Simulation summary

crystal  space group  case  functional  volume [Å³ per atom]  observed
rhombohedral NbKO3  -  ε_biax = +1% in the (0001) plane  LAK  13.8  unstrained NbKO3 (P4mm): volume = 12.98 Å³/atom (diffraction)
MoP  P-6m2  -  LDA  13.9  volume = 14.35 Å³/atom (diffraction)
Mg2CdTe3  Cc  -  r2SCAN  34.3  -
Sr2AuGa3  P-6m2  -  r2SCAN  25.5  -
TiIr2Ga  Fm-3m  -  HSE12  14.2  -
SnTa3  Cmmm  -  HSE06  18.5  SnTa3 (Pm-3n): volume = 18.36 Å³/atom (diffraction)
Co3Pt  Pm-3m  -  PBEsol  11.7  -
ordered CdS0.2Te0.8  R3m  uniaxial strain ε = +0.8% along [1-100]  r2SCAN  33.2  -
V2O  P-3m1  -  PET-MAD-S 1.6 (machine-learned potential)  10.3  -
In2AlGaTe3Se  Cm  -  r2SCAN  31.2  -
LaAgPdAu  Pmmm  -  LDA  19.8  -
ordered Sn0.1Ge0.3Si0.6  Imm2  -  r2SCAN  22.1  -
LaAlF6  Fm-3m  -  r2SCAN+D3(BJ)  17.7  -
CuCd3  P4/mmm  -  MS0  18.2  -
CuLaOS  P4/nmm  -  PBEsol  16.2  volume = 17.00 Å³/atom (diffraction)
HfTaB2  Amm2  -  PBEsol  11.8  -